Calculated properties

According to PBEsol, Sc3CuZnCd2Si2 (space group Amm2, no. 38) has an optical reflectivity at a wavelength of 589 nm of 55.44 %, an index of refraction n for 589 nm light of 3.764, an optical constant k at λ = 589 nm of 3.331, an index of refraction n for 193 nm light of 1.051 and an optical constant k at λ = 193 nm of 2.325.
At the rev-vdW-DF2 level, an ultrathin sheet of TaSSe (space group R3m, no. 160) (1 ML) shows a density of states within about 0.2 eV of the Fermi energy of 0.831 states/eV per atom.
At the HSE06 level, the (101) surface of La5PtZn4 (space group P4/mmm) (14.5 Å film) (remark: doubtful: it includes the strain energy of another functional's geometry) shows a surface energy per unit area of 0.89 J/m2.
At the HSE06 level, a neutral vacant iridium site (Va_Ir) in Ca2Ir2GeSi (space group P4mm, no. 99) (periodic cell with 24 atoms) shows a density of states within about 0.4 eV of the Fermi energy of 0.398 states/eV per atom.
At the PBEsol level, BaNi2Si (space group Pmmn) shows a B_0 of 70 GPa.
According to r2SCAN+D3(BJ), a neutral In vacancy in SrIn2N2 (space group P63/mmc) (40-atom cell, from the pure elements) has a formation energy of 4.73 eV.
At the r2SCAN+D4 level, a (11-20) slab of In3AlP4 (space group R-3m, no. 166) (7.6 Å slab) shows a workfunction of 5.13 eV.
At the PBEsol level, Al2SiSe (space group I-42d, no. 122) shows a B_0 of 63 GPa.
According to PBEsol, barium-site calcium (Ca_Ba) in Ba3Pt4Sn4 (space group I-42m, no. 121) (site fraction 1/9) has a density of states within about 0.4 eV of the Fermi energy of 0.598 states/eV per atom.
According to PBEsol, a (110) slab of V4CrMn3 (space group P4/mmm, no. 123) (6.0 Å slab) (remark: doubtful) has a density of states within about 0.2 eV of the Fermi energy of 1.138 states/eV per atom, a spin polarization near the Fermi level of -17.51 % and a largest single-site spin moment (m_max) of 1.329 μB.
At the HSEsol level, a (001)-oriented slab of YScSb2 (~8 Å slab cut parallel to {110} of the cubic parent structure, with As occupying the outermost Sb sites) shows an electron affinity (EA) of 3.43 eV.
At the LDA level, the (110) surface of Ti7Mn2 (space group C2/m) (11.5 Å film) (remark: doubtful: it includes the strain energy of another functional's geometry) shows a surface energy per unit area of 2.41 J/m2.
According to GW (G₀W₀@HSE06), Li2CO3 (space group P6_3/mmc, no. 194) has a calculated E_g of 7.05 eV. In experiments on Li2CO3 (C2/c), the optical gap is 7.5 eV (roughly, between 7.1 and 7.6 eV by the onset's assumed shape, at 295 K, by reflection electron energy loss spectroscopy).
At the HSE12s level, SrCaBi6 (space group P4/mmm) (remark: doubtful) shows a density of states within about 0.4 eV of the Fermi energy of 0.483 states/eV per atom.
According to HSE06, neutral antisite tantalum on the iridium sublattice (Ta_Ir) in Ta2NbIr (space group P4_2/mmc, no. 131) (relative to the pure elements, supercell of 32 atoms) (remark: doubtful: it includes the strain energy of another functional's geometry) has a formation energy of 2.20 eV.
According to r2SCAN, a (110) slab of TiNb (space group P4/mmm, no. 123) (14.5 Å slab) has a density of states within about 0.2 eV of the Fermi energy of 1.493 states/eV per atom.
According to r2SCAN, neutral antisite copper on the gold sublattice (Cu_Au) (site 1 of 2) in Au3Cu5Sn8 (space group P-3m1, no. 164) (periodic cell with 48 atoms) has a density of states within about 0.4 eV of the Fermi energy of 0.328 states/eV per atom.
At the mTASK level, the (001) surface of K2TlBr3 (space group Immm) (20.9 Å film) shows an ionization potential of 5.26 eV.
At the HISS level, MgVO3 (space group Cmcm, no. 63) shows a calculated largest gap near E_F of 5.408 eV, a calculated electronic gap between occupied and empty levels of 5.408 eV and a largest single-site spin moment (m_max) of 0.789 μB.
At the PBEsol level, titanium-site silver (Ag_Ti) in TiMo4 (space group R-3m, no. 166) (site fraction 1/7) shows a substitutional energy of 2.59 eV.
According to HSE06, nickel-site cobalt (Co_Ni) (5-fold site) in SrNi2Ga2 (space group Cmme, no. 67) (site fraction 1/12) has a density of states within about 0.4 eV of the Fermi energy of 0.453 states/eV per atom.
According to PET-OMat-S (machine-learned potential), Ba3La6Co2Cu (space group P-31m) has a Voigt–Reuss–Hill shear modulus of 6.98 GPa, an E_VRH of 18.49 GPa, a highest zone-center phonon frequency of the computed cell of 142.3 cm-1, a ν_VRH of 0.324, a longitudinal acoustic velocity (polycrystalline average) of 2.288 km/s and a transverse sound velocity v_t of the polycrystalline aggregate of 1.167 km/s.
According to MACE-MPA-0 (machine-learned potential), ScAu2Si (space group Cmcm) has an E_form of -0.59 eV per atom.
At the HSE06 level, a (100) slab of AgCuF3 (space group Pnma, no. 62) (11.1 Å slab) (remark: doubtful) shows a net spin moment of 0.20 μB per atom.